DFT results

Crystal	Symmetry	Case	Method	Computed bandgap energy [eV]	experimental value
2H-WSe2	P63/mmc	+1% uniaxial strain along [11-20], other dimensions held	HSEsol	1.43	unstrained WSe2 (2H, P63/mmc): band gap = 1.2 eV